DFT results

Calculations on ordered ZnTe0.6Se0.4 (I4/mmm, tetragonal) with r2SCAN+rVV10 yield a formation enthalpy of -0.4 eV atom⁻¹.

Calculations on Mg2Hf2VN5 (C2/m, monoclinic) with DFT-r2SCAN yield a formation enthalpy of -1.6 eV atom⁻¹.

With r2SCAN+rVV10, we obtain for CuSnO3 (R-3c) a formation enthalpy of -1.3 eV atom⁻¹.

With r2SCAN+U, we obtain for BiFe10O16 (C2/m) a formation enthalpy of -1.5 eV atom⁻¹.

With DFT-r2SCAN, we obtain for Y2Zn2TaN5 (Pm, monoclinic) a formation enthalpy of -1.1 eV atom⁻¹.

With optB86b-vdW, we obtain for BiCdTe (R-3m, rhombohedral) a formation enthalpy of -0.2 eV atom⁻¹.

With DFT-r2SCAN, we obtain for Sc4InN5 (I4/m) a formation enthalpy of -1.7 eV atom⁻¹.

With r2SCAN+rVV10, we obtain for Ba2(AsO4)F (P21/c, monoclinic) a formation enthalpy of -2.9 eV atom⁻¹.

With r2SCAN+rVV10, we obtain for CrP2N5 (P-1) a formation enthalpy of -0.5 eV atom⁻¹.

Calculations on Sr3PbPo3Te (Pm-3m) with r2SCAN+rVV10 yield a formation enthalpy of -1.5 eV atom⁻¹.

With DFT-r2SCAN, we obtain for Mn3FeGe3 (P-31m, trigonal) a formation enthalpy of -0.1 eV atom⁻¹.

With optB86b-vdW, we obtain for beta-AuSe (C2/m) a formation enthalpy of 0.0 eV atom⁻¹. In experiments on AuSe (C2/m), the formation enthalpy is -8.361 kJ/mol (powder, 298.15 K, EMF of solid-state galvanic cells).

With r2SCAN+rVV10, we obtain for TiRu2P3 (Pnma) a formation enthalpy of -0.8 eV atom⁻¹.

With DFT-r2SCAN, we obtain for Ni6Zn5Al (P2/m) a formation enthalpy of -0.3 eV atom⁻¹.

With DFT-r2SCAN, we obtain for SrRhAl (I4/mmm, tetragonal) a formation enthalpy of -0.7 eV atom⁻¹.

Calculations on Cu3SiTe (P213, cubic) with r2SCAN+rVV10 yield a formation enthalpy of 0.1 eV atom⁻¹.

With DFT-r2SCAN, we obtain for MgNi3Fe5Cr3O16 (R3m, rhombohedral) a formation enthalpy of -1.9 eV atom⁻¹.

Calculations on Mg2Ga2PN5 (Pc, monoclinic) with r2SCAN+rVV10 yield a formation enthalpy of -1.0 eV atom⁻¹.

With DFT-r2SCAN, we obtain for Sr2O(O3) (Cmcm) a formation enthalpy of -1.9 eV atom⁻¹. Measurements on SrO2 (I4/mmm) find a formation enthalpy of -153.6 kcal/mol (298 K).

Calculations on VTe (P4/nmm) with r2SCAN+rVV10 yield a formation enthalpy of -0.3 eV atom⁻¹.

Calculations on NdZr3Ta2 (P-3m1, trigonal) with DFT-r2SCAN yield a formation enthalpy of 0.3 eV atom⁻¹.

With r2SCAN+U, we obtain for NiGaO3 (P21/m) a formation enthalpy of -1.6 eV atom⁻¹.

With DFT-r2SCAN, we obtain for Ga5Hf6N10 (P3m1) a formation enthalpy of -1.3 eV atom⁻¹.

Calculations on Cu5O4F (P1, triclinic) with DFT-r2SCAN yield a formation enthalpy of -0.9 eV atom⁻¹.

With DFT-HSE06, we obtain for Zn2Ga3MoO8 (P4322, tetragonal) a formation enthalpy of -1.8 eV atom⁻¹.

Calculations on Sn2NI (C2/c) with r2SCAN+rVV10 yield a formation enthalpy of -0.1 eV atom⁻¹.

Calculations on NiCoS4 (P21/c) with DFT-r2SCAN yield a formation enthalpy of -0.4 eV atom⁻¹.

With r2SCANh, we obtain for rhombohedral mercury titanate (R3c, rhombohedral) a formation enthalpy of -2.1 eV atom⁻¹.

Calculations on SrIr2O5 (Cmcm, orthorhombic) with DFT-r2SCAN yield a formation enthalpy of -1.4 eV atom⁻¹.

With DFT-r2SCAN, we obtain for K3Sr5Nb4V4O24 (C2, monoclinic) a formation enthalpy of -3.0 eV atom⁻¹.

With DFT-r2SCAN, we obtain for Zn3InSi (Cmcm, orthorhombic) a formation enthalpy of 0.0 eV atom⁻¹.

Calculations on BaTiHO2 (P63/mmc, hexagonal) with DFT-r2SCAN yield a formation enthalpy of -2.5 eV atom⁻¹.